Calculated properties

We ran GGA-PBE on In3PAsSb (Imm2) and found that its bulk modulus is 47 GPa.
We ran GGA-PBE on RuCoGaAl (P4mm) and found that its bulk modulus is 189 GPa.
We ran rigid-ion Morse (force field) on Sn2SiGeO8 (Pmmm) and found that its bulk modulus is 251 GPa.
We ran MACE-MPA-0+D3(BJ) (machine-learned potential) on In3Ga3AsPSb4 (Cm) and found that its bulk modulus is 52 GPa.
When CdIn2Se3S (P1) is calculated with MACE-MPA-0+D3(BJ) (machine-learned potential), the bulk modulus is 33 GPa.
When Mg2AgLa (Fm-3m) is calculated with r²SCAN, the bulk modulus is 47 GPa.
We ran PET-OMAD-S (machine-learned potential) on In4B2As3P3 (P1) and found that its bulk modulus is 76 GPa.
We ran PET-OMat-S (machine-learned potential) on Mn3ZnCo2Ga2N2 (Fmmm) and found that its bulk modulus is 117 GPa.
We ran PET-OMAD-S (machine-learned potential) on CdAlGaTe4 (I-4) and found that its bulk modulus is 29 GPa.
We ran PET-OMat-S (machine-learned potential) on Al3InN4 (P-43m) and found that its bulk modulus is 172 GPa.
We ran PET-MAD-S 1.6 (machine-learned potential) on Al2InB3N6 (P31m) and found that its bulk modulus is 236 GPa.
We ran SevenNet-l3i5 (machine-learned potential) on Bi8O8Te3Se (C2/m) and found that its bulk modulus is 68 GPa.
We ran SevenNet-0 (machine-learned potential) on InGaAl2O6 (R3) and found that its bulk modulus is 160 GPa.
When ZnCd3Ge2Si2O12 (P1) is calculated with MACE-MPA-0 (machine-learned potential), the bulk modulus is 200 GPa.
When Ba2ZrMnO6 (P4/mmm) is calculated with PET-OMat-S (machine-learned potential) (remark: not the ground state), the bulk modulus is 136 GPa.
We ran SevenNet-l3i5 (machine-learned potential) on TiTaO4 (P2_1/c) and found that its bulk modulus is 190 GPa.
When Al2NP (P3m1) is calculated with GGA-PBE, the bulk modulus is 111 GPa.
When CaCdC2O6 (P2_1/c) is calculated with MACE-MPA-0 (machine-learned potential), the bulk modulus is 75 GPa.
We ran MACE-MPA-0 (machine-learned potential) on NiAgCu2 (P-3m1) and found that its bulk modulus is 118 GPa.
We ran PET-MAD-S 1.6 (machine-learned potential) on CsScBrCl2 (P4/mmm) and found that its bulk modulus is 35 GPa.
When CaEu (P-6m2) is calculated with GGA-PBE, the bulk modulus is 15 GPa.
When TaW2Ru9 (P-3m1) is calculated with PET-OMat-S (machine-learned potential), the bulk modulus is 280 GPa.
We ran GGA-PBE on ZnInAlS4 (R3m) and found that its bulk modulus is 75 GPa.
When rock-salt tantalum monocarbide is calculated with revPBE, the bulk modulus is 322 GPa. Experimentally, TaC (Fm-3m) has a bulk modulus of 344 GPa (room-temperature experiment of Brown et al. 1966).